{"formula": "orthorhombic perovskite BaTiO3", "case": "under biaxial strain of +2.4% in the (001) plane", "xc": "DFT-PBE", "average volume per atom [A^3/atom]": 14, "experiment": "unstrained BaTiO3 (Amm2): volume = 12.85 Å³/atom (diffraction)"}
{"formula": "cinnabar HgTe", "sg": "P3121", "xc": "DFT (LDA)", "average volume per atom [A^3/atom]": 29, "experiment": "HgTe (F-43m): volume = 33.85 Å³/atom (diffraction)"}
{"formula": "Hf2S2SeTe", "sg": "P3m1", "xc": "DFT (LDA)", "average volume per atom [A^3/atom]": 23}
{"formula": "Mg2PBr", "sg": "R3m", "xc": "SevenNet-0+D3(BJ) (machine-learned potential)", "average volume per atom [A^3/atom]": 26}
{"formula": "trilayer nickelate La4Ni3O8", "case": "under biaxial strain of -1% in the (100) plane", "xc": "MACE-MPA-0 (machine-learned potential)", "average volume per atom [A^3/atom]": 14, "experiment": "unstrained La4Ni3O8 (I4/mmm): volume = 13.72 Å³/atom (diffraction)"}
{"formula": "In2SeS", "sg": "Pmn21", "xc": "DFT-PBE", "average volume per atom [A^3/atom]": 27}
{"formula": "NbWSe4", "sg": "P-3m1", "xc": "rev-vdW-DF2", "average volume per atom [A^3/atom]": 21}
{"formula": "NbAs", "sg": "P-6m2", "xc": "rSCAN", "average volume per atom [A^3/atom]": 18, "experiment": "NbAs (I41md): volume = 17.39 Å³/atom (diffraction)"}
{"formula": "TiCo6Ge3Si3", "sg": "P-6m2", "case": "at 6 GPa", "xc": "DFT-PBEsol", "average volume per atom [A^3/atom]": 12}
{"formula": "CoPtAl2", "sg": "P3m1", "xc": "MACE-MPA-0 (machine-learned potential)", "average volume per atom [A^3/atom]": 14}
{"formula": "Sr2ZnN2", "sg": "I4/mmm", "case": "under biaxial strain of +2% in the (100) plane", "xc": "DFT (LDA)", "average volume per atom [A^3/atom]": 18, "experiment": "unstrained Sr2ZnN2 (I4/mmm): volume = 19.24 Å³/atom (diffraction)"}
{"formula": "W2GeSi3", "sg": "Amm2", "case": "under biaxial strain of +0.8% in the (001) plane", "xc": "PET-OMat-S (machine-learned potential)", "average volume per atom [A^3/atom]": 14}
{"formula": "RbKCa2F6", "sg": "Fm-3m", "xc": "DFT-PBE", "average volume per atom [A^3/atom]": 18}
{"formula": "Al5P2As3", "sg": "R3m", "case": "under biaxial strain of +1% in the (0001) plane", "xc": "DFT (LDA)", "average volume per atom [A^3/atom]": 22}
{"formula": "FePtPdNi", "sg": "Pmmm", "xc": "SevenNet-0 (machine-learned potential)", "average volume per atom [A^3/atom]": 14}
{"formula": "antiperovskite La3InC", "xc": "PET-MAD-S 1.6 (machine-learned potential)", "average volume per atom [A^3/atom]": 28}